{"formula": "Nb₂Ta₂TiN₅", "sg": "C2/m", "xc": "GGA-PBEsol", "average volume per atom [Å³/atom]": 10.3}
{"formula": "AlCuSiSe₄", "sg": "I4̄", "case": "(001) biaxial strain, ε = -1.5%", "xc": "PET-OMat-S (machine-learned potential)", "average volume per atom [Å³/atom]": 22.9}
{"formula": "GaNaK₂P₂", "sg": "Ibam", "case": "uniaxial [010] strain of +3%", "xc": "GGA-PBE", "average volume per atom [Å³/atom]": 26.4, "experimental value": "unstrained GaNaK2P2 (Ibam): volume 25.56 Å³/atom (diffraction)"}
{"formula": "CdMgSSe", "sg": "Pmm2", "xc": "LDA", "average volume per atom [Å³/atom]": 25.0}
{"formula": "PtPd2NiSi4", "sg": "P4mm", "case": "-2.4% biaxial strain in the (001) plane", "xc": "GGA-PBEsol", "average volume per atom [Å³/atom]": 13.1}
{"formula": "Bi₃SbTe₆", "sg": "R3m", "case": "(0001) biaxial strain, ε = -2.4%", "xc": "PBE+D3", "average volume per atom [Å³/atom]": 33.7}
{"formula": "SnZnPSb", "sg": "Pmm2", "xc": "GGA-PBEsol", "average volume per atom [Å³/atom]": 27.0}
{"formula": "TaNbC", "sg": "P3m1", "case": "+3% biaxial strain in the (10-10) plane", "xc": "GGA-PBEsol", "average volume per atom [Å³/atom]": 14.2}
{"formula": "hexagonal-diamond Ge", "sg": "P63/mmc", "xc": "LDA", "average volume per atom [Å³/atom]": 22.3, "experimental value": "Ge (Fd-3m): volume 22.63 Å³/atom (298 K, diffraction)"}
{"formula": "Ru₂PbCaO₆", "sg": "I4̄2m", "xc": "MACE-MPA-0 (machine-learned potential)", "average volume per atom [Å³/atom]": 12.3}
{"formula": "rock-salt NaI", "xc": "SevenNet-0 (machine-learned potential)", "average volume per atom [Å³/atom]": 34.5, "experimental value": "volume 33.90 Å³/atom (diffraction)"}
{"formula": "Sn₂Ru₂Th", "sg": "I4/mmm", "xc": "AM05", "average volume per atom [Å³/atom]": 21.0}
{"formula": "SnIn₂O₅", "sg": "Pnma", "xc": "SevenNet-l3i5 (machine-learned potential)", "average volume per atom [Å³/atom]": 14.9}
{"formula": "PdPt3", "sg": "Pm-3m", "xc": "PET-OMat-S (machine-learned potential)", "average volume per atom [Å³/atom]": 15.5}
{"formula": "TiFe₂BaO₆", "sg": "P4/mmm", "xc": "GGA-PBEsol", "remark": "doubtful", "average volume per atom [Å³/atom]": 10.5}
{"formula": "CoCu₂Au", "sg": "F4̄3m", "xc": "rVV10", "average volume per atom [Å³/atom]": 13.8}
{"formula": "MoWGe₂Si₂", "sg": "Amm2", "xc": "r²SCAN", "average volume per atom [Å³/atom]": 14.2}
{"formula": "AlY₂InN₄", "sg": "P3m1", "xc": "CHGNet 0.3.0 (machine-learned potential)", "average volume per atom [Å³/atom]": 16.0}
{"formula": "Hg2SeTe", "sg": "P3m1", "case": "+1.2% uniaxial strain along [11-20]", "xc": "GGA-PBEsol", "average volume per atom [Å³/atom]": 31.9}
{"formula": "ZrTiO4", "sg": "P-4m2", "xc": "PET-MAD-S 1.6 (machine-learned potential)", "average volume per atom [Å³/atom]": 10.6}
{"formula": "GeSb₂Te₄", "sg": "I4̄m2", "xc": "LDA", "average volume per atom [Å³/atom]": 30.6}
{"formula": "PdSb₂", "sg": "C2/c", "case": "(001) biaxial strain, ε = -3.6%", "xc": "GGA-PBE", "average volume per atom [Å³/atom]": 25.9, "experimental value": "unstrained PdSb2 (Pa-3): volume 22.51 Å³/atom (diffraction)"}
{"formula": "B3 BeS", "xc": "RPBE", "average volume per atom [Å³/atom]": 15.0}
{"formula": "Pt₃PdSi₄", "sg": "Amm2", "xc": "MACE-MPA-0 (machine-learned potential)", "average volume per atom [Å³/atom]": 14.4}
{"formula": "In3PAsSb", "sg": "Imm2", "case": "+0.75% biaxial strain in the (001) plane", "xc": "PBEsol+D3", "average volume per atom [Å³/atom]": 29.2}
{"formula": "delta-GaSe", "sg": "P63mc", "case": "+1.5% biaxial strain in the (0001) plane", "xc": "MACE-MPA-0+D3(BJ) (machine-learned potential)", "average volume per atom [Å³/atom]": 25.2, "experimental value": "unstrained GaSe (P63mc): volume 24.41 Å³/atom (diffraction)"}
{"formula": "TiVN2", "sg": "Pmm2", "case": "-1% biaxial strain in the (010) plane", "xc": "LDA", "average volume per atom [Å³/atom]": 8.6}
{"formula": "TiSrO₃", "sg": "P4mm", "xc": "GGA-PBEsol", "average volume per atom [Å³/atom]": 11.8, "experimental value": "TiSrO3 (Pm-3m): volume 11.85 Å³/atom (diffraction)"}
{"formula": "Cs₅Cl₃Br₂", "sg": "Immm", "xc": "optB88-vdW", "average volume per atom [Å³/atom]": 43.8}
{"formula": "BiTaC2", "sg": "P3m1", "xc": "PBE+D3(BJ)", "average volume per atom [Å³/atom]": 17.4}
{"formula": "PtFe", "sg": "Pm3̄m", "xc": "r²SCAN", "remark": "not the ground state", "average volume per atom [Å³/atom]": 14.2, "experimental value": "PtFe (P4/mmm): volume 13.80 Å³/atom (diffraction)"}
{"formula": "TiCu₂MgO₄", "sg": "C2/m", "case": "(100) biaxial strain, ε = +3%", "xc": "GGA-PBE", "average volume per atom [Å³/atom]": 12.2}